[LDA] Ba2O6TiZr (space group P4mm), substitutional As on the O site (next to 1 Ti), substituted fraction x = 1/24: calculated largest spacing between adjacent energy levels near the Fermi level = 0.848 eV, calculated HOMO-LUMO gap = 0.000 eV; vs lab value: undoped Ba2O6TiZr (alloy, Pm-3m): band gap 3.3 eV (diffuse reflectance)
[LDA] Sc3InN4 (space group Cmmm), C substituting for N (next to 2 In and 4 Sc), 1 in 16 (remark: doubtful: the moment doesn't fit the electron count, so bands are partly filled on this k-mesh): calculated largest spacing between adjacent energy levels near the Fermi level = 0.295 eV, calculated HOMO-LUMO gap = 0.000 eV
[GGA-PBEsol] Al2GaIn2P5 (space group Cm), substitutional S on the P site (site 3 of 5), substituted fraction x = 1/15: calculated largest spacing between adjacent energy levels near the Fermi level = 0.648 eV, calculated HOMO-LUMO gap = 0.000 eV
[HSE06@PBE] GeO8SiZn4 (space group I-4), neutral O-site vacancy (next to 1 Si), 42-atom host supercell: calculated largest spacing between adjacent energy levels near the Fermi level = 3.161 eV, calculated HOMO-LUMO gap = 3.161 eV
[rev-vdW-DF2] MoSe2Te2W (space group P3m1): calculated largest spacing between adjacent energy levels near the Fermi level = 0.695 eV, calculated HOMO-LUMO gap = 0.695 eV
[PBE+D3(BJ)] zinc-blende CdSe (space group F-43m): calculated largest spacing between adjacent energy levels near the Fermi level = 0.661 eV, calculated HOMO-LUMO gap = 0.661 eV; vs lab value: band gap 1.7 eV (zincblende, 300 K)
[GGA-PBE] Sc2InGaO6 (space group R3), neutral Ga-on-In antisite, 40-atom cell: calculated largest spacing between adjacent energy levels near the Fermi level = 3.283 eV, calculated HOMO-LUMO gap = 3.283 eV
[GGA-PBEsol] zinc-blende gallium(III) arsenide, neutral interstitial Cu atom, 32-atom host supercell: calculated largest spacing between adjacent energy levels near the Fermi level = 0.328 eV, calculated HOMO-LUMO gap = 0.000 eV; vs lab value: undoped GaAs (cubic, F-43m): band gap 1.4 eV (298 K)
[GGA-PBE] gallium(III) oxide (space group P-1): calculated largest spacing between adjacent energy levels near the Fermi level = 1.966 eV, calculated HOMO-LUMO gap = 1.966 eV; vs lab value: Ga2O3 (β, monoclinic): band gap 4.6 eV (direct, approximate)
[GGA-PBEsol] S2Se2SiSn (space group C2), substitutional Bi on the Si site, +3% (001) epitaxial strain ({110} in tetragonal indexing), dopant fraction 1/5: calculated largest spacing between adjacent energy levels near the Fermi level = 0.947 eV, calculated HOMO-LUMO gap = 0.119 eV
[HSE] alpha-lead orthovanadate, substitutional Al on the Pb site (8-fold site), substituted fraction x = 1/6: calculated largest spacing between adjacent energy levels near the Fermi level = 2.481 eV, calculated HOMO-LUMO gap = 0.000 eV, net μ_spin per cell = 1 μB, largest on-site spin moment = 0.504 μB
[GGA-PBE] LuInAsCl, neutral As-on-In antisite in a sheet, 36-atom cell: calculated largest spacing between adjacent energy levels near the Fermi level = 0.514 eV, calculated HOMO-LUMO gap = 0.514 eV
[HSE06@PBE] α-BeCl2 (space group Ibam), Te substituting for Cl, 12.5% Te: calculated largest spacing between adjacent energy levels near the Fermi level = 3.699 eV, calculated HOMO-LUMO gap = 1.668 eV, net μ_spin per cell = 1 μB, largest on-site spin moment = 0.375 μB
[HSE06@PBE] LuRbSe2 (space group R-3m): calculated largest spacing between adjacent energy levels near the Fermi level = 2.907 eV, calculated HOMO-LUMO gap = 2.907 eV
[HSE] boron nitride, substitutional C on the N site in a sheet, substituted fraction x = 1/16: calculated largest spacing between adjacent energy levels near the Fermi level = 3.020 eV, calculated HOMO-LUMO gap = 2.303 eV, net μ_spin per cell = 1 μB, largest on-site spin moment = 0.252 μB
[LDA] ordered Hf0.5Zr0.5O2 (space group P2_1/c), neutral antisite Zr on the Hf sublattice, 36-atom host supercell: calculated largest spacing between adjacent energy levels near the Fermi level = 3.671 eV, calculated HOMO-LUMO gap = 3.671 eV
[r2SCAN+D3(BJ)] magnesium germanium nitride (space group P3m1), neutral N-site vacancy (next to 1 Ge), 36-atom host supercell: calculated largest spacing between adjacent energy levels near the Fermi level = 1.101 eV, calculated HOMO-LUMO gap = 0.000 eV; vs lab value: MgGeN2 (Pna21): band gap 4.28 eV (film, optical transmittance)
[GGA-PBEsol] AlAsGaSb (space group Pmm2), substitutional Zn on the Ga site, substituted fraction x = 1/8: calculated largest spacing between adjacent energy levels near the Fermi level = 0.203 eV, calculated HOMO-LUMO gap = 0.000 eV
[HSE] SnHfO4 (space group Cmmm): calculated largest spacing between adjacent energy levels near the Fermi level = 4.099 eV, calculated HOMO-LUMO gap = 4.099 eV
[r²SCAN] MgCdS2 (space group R-3m): calculated largest spacing between adjacent energy levels near the Fermi level = 1.935 eV, calculated HOMO-LUMO gap = 1.935 eV
[GGA-PBEsol] AgCl6Cs2Y (space group I4/mmm), substitutional Se on the Cl site, substituted fraction x = 1/18: calculated largest spacing between adjacent energy levels near the Fermi level = 2.970 eV, calculated HOMO-LUMO gap = 0.000 eV
[r²SCAN] GeN2OSi (space group Cc), neutral antisite Ge on the Si sublattice, 30-atom host supercell: calculated largest spacing between adjacent energy levels near the Fermi level = 4.416 eV, calculated HOMO-LUMO gap = 4.416 eV
[HSEsol] rhombohedral BiFeO3 (space group R3c), neutral Fe-on-Bi antisite, 30-atom cell: calculated largest spacing between adjacent energy levels near the Fermi level = 2.495 eV, calculated HOMO-LUMO gap = 2.495 eV, net μ_spin per cell = 5 μB, largest on-site spin moment = 4.193 μB
[LDA] AsB6P5 (space group Cm), neutral P-site vacancy (site 4 of 5), 36-atom host supercell: calculated largest spacing between adjacent energy levels near the Fermi level = 0.827 eV, calculated HOMO-LUMO gap = 0.000 eV